Compound & Symmetry & System & Method & Remark & Result & lab value \\
\hline
tetragonal intermetallic UPdBi₂ & #129 & - & DFT-PBEsol & - & enthalpy of formation -0.15 eV per atom & - \\
cubic intermetallic TaMo₁₅ & #221 & ε_biax = +1% in the (001) plane & DFT-HSE06 & - & theoretical band gap 0.00 eV & - \\
trigonal barium lanthanum palladium phosphide (BaLaPd₂P₂) & #164 & - & DFT-HSE06 & - & theoretical band gap 0.00 eV & - \\
orthorhombic perovskite YScO₃ & - & uniaxially strained by +1% along [100] & DFT-HSE06 & - & absorption edge at α = 10 μm⁻¹ 6.618 eV; optical reflectivity at a wavelength of 589 nm 11.23 %; index of refraction at 589 nm 2.008; extinction coefficient κ (λ = 589 nm) 0.000; index of refraction at 193 nm 2.708; extinction coefficient κ (λ = 193 nm) 0.038 & - \\
trigonal intermetallic RhAgPtAl₅ & #156 & - & MACE-MPA-0 (machine-learned potential) & without LO-TO splitting & highest optical phonon frequency at Γ 303 cm-1 & - \\
orthorhombic titanium niobium boride (TiNb₃B₄) & #25 & - & PET-OMat-S (machine-learned potential) & - & atomic volume 11.3 A^3/atom & - \\
CdHg2ZnTe4 & I-4 & - & CAM-B3LYP & - & theoretical band gap 2.94 eV & - \\
orthorhombic intermetallic Fe₇Ni & #47 & - & PET-OMat-S (machine-learned potential) & - & modulus of rigidity (Hill average) 71.24 GPa; polycrystalline Young's modulus (Hill) 182.9 GPa; Poisson's ratio (Hill) 0.284; longitudinal wave velocity of the polycrystalline aggregate 5.397 km s⁻¹; transverse wave speed cT in a polycrystalline solid 2.965 km s⁻¹; Debye temperature ΘD from the average sound velocity 435.7 K & - \\
trigonal NbGeC₂ & #156 & ε_biax = -2% in the (0001) plane & DFT-r2SCAN & - & density of states within about 0.4 eV of the Fermi energy 0.318 states/eV per atom; strain-induced change in total energy 13.36 meV per atom; half-trace of the in-plane stress tensor (compression negative) -8.127 GPa & - \\
rhombohedral intermetallic Fe₃Cu₄ & #146 & ε_biax = +3% in the (101̄0) plane & HSE12 & doubtful: the cells may be in different spin or electronic states, so their differences needn't come from the stated change & density of states within about 0.2 eV of the Fermi energy 0.257 states/eV per atom; spin polarization near the Fermi level -18.91 %; largest single-site spin moment (m_max) 3.296 μB & - \\
Zn3CdS2Se2 & R-3m & - & MACE-MPA-0 (machine-learned potential) & - & elastic stiffness coefficient c44 31.30 GPa; Poisson's ratio (Hill) 0.362; longitudinal wave velocity of the polycrystalline aggregate 4.168 km s⁻¹; transverse wave speed cT in a polycrystalline solid 1.940 km s⁻¹; Debye temperature ΘD from the average sound velocity 243.8 K & - \\
β-Cr₂N & - & uniaxially strained by +2% along [11̄00] & r²SCAN-L & - & atomic volume 9.7 A^3/atom & unstrained Cr2N (P-31m): volume = 9.97 Å³/atom (diffraction) \\